{"formula": "CoAl2", "sg": "P-3m1", "xc": "EAM (force field)", "cell volume per atom [Å³ per atom]": 13.3}
{"formula": "Mo3ReS6Se2", "sg": "P3m1, no. 156", "xc": "PBE+D3(BJ)", "cell volume per atom [Å³ per atom]": 17.7}
{"formula": "ordered LiCl0.8Br0.2", "sg": "R-3m, no. 166", "xc": "PBEsol", "cell volume per atom [Å³ per atom]": 16.9}
{"formula": "Li2Pt", "sg": "P6_3/mmc, no. 194", "measured": "Li2Pt (P6/mmm): volume = 13.52 Å³/atom (diffraction)", "xc": "rSCAN", "cell volume per atom [Å³ per atom]": 13.6}
{"formula": "Ce2NAs", "sg": "P3m1, no. 156", "xc": "SevenNet-l3i5 (machine-learned potential)", "cell volume per atom [Å³ per atom]": 24.9}
{"formula": "Cu2SnS3", "sg": "Cc, no. 9", "case": "(001)-plane biaxial strain: -2%", "measured": "unstrained Cu2SnS3 (Cc): volume = 20.06 Å³/atom (293 K, diffraction)", "xc": "PET-MAD-S 1.6 (machine-learned potential)", "cell volume per atom [Å³ per atom]": 19.5}
{"formula": "tetragonal BaFe2As2", "sg": "I4/mmm, no. 139", "case": "(110)-plane biaxial strain: -0.75%", "measured": "unstrained BaFe2As2 (I4/mmm): volume = 20.43 Å³/atom (293 K, diffraction)", "xc": "MACE-MPA-0 (machine-learned potential)", "cell volume per atom [Å³ per atom]": 19.4}
{"formula": "HfSi2C3", "sg": "P3m1", "xc": "SevenNet-l3i5 (machine-learned potential)", "cell volume per atom [Å³ per atom]": 12.9}
{"formula": "alpha-LiGaO2", "sg": "R-3m, no. 166", "measured": "LiGaO2 (Pna21): volume = 10.75 Å³/atom (diffraction)", "xc": "LDA", "cell volume per atom [Å³ per atom]": 8.7}
{"formula": "zinc-blende ZnSe", "measured": "volume = 22.55 Å³/atom (diffraction)", "xc": "PBEsol", "cell volume per atom [Å³ per atom]": 22.4}
{"formula": "Ga3Al4PAs6", "sg": "Cm, no. 8", "xc": "GFN1-xTB (tight binding)", "cell volume per atom [Å³ per atom]": 22.5}
{"formula": "HfSnO4", "sg": "P-4m2, no. 115", "case": "under 20 GPa pressure", "xc": "AM05", "cell volume per atom [Å³ per atom]": 10.2}